Simulation summary

Compound; Symmetry; Case; Theory; Remark; Result; observed
LiH; R3m, rhombohedral; (0001)-plane biaxial strain: -4.5%, cell clamped out of plane; DFT-PBEsol; -; "lowest optical phonon at the zone centre (negative if imaginary) 245.1 cm⁻¹; mean electronic relative permittivity 4.503; long-wavelength refractive index (mean over directions) 2.122; birefringence (extraordinary less ordinary index) 0.053"; unstrained LiH (Fm-3m): electronic permittivity 3.6 (low temperature), refractive index 1.9 (prism indices at 436-589 nm extrapolated to infinite wavelength)
Co2RhNi3Mg6; Immm; -2% biaxial strain in the (001) plane; PET-MAD-S 1.6 (machine-learned potential); -; "energy relative to the unstrained cell 8.046 meV/atom; mean in-plane stress, positive in tension -4.963 GPa"; -
LaPtSb; F-43m; -; DFT (LDA); -; hole mass (harmonic mean over directions) 0.076 m_e; -
Hf2Mn3Fe; R-3m, rhombohedral; +2% axial strain in the [0001] direction; HSEsol; doubtful; "energy relative to the unstrained cell 4.727 meV/atom; uniaxial stress, positive in tension 4.328 GPa"; -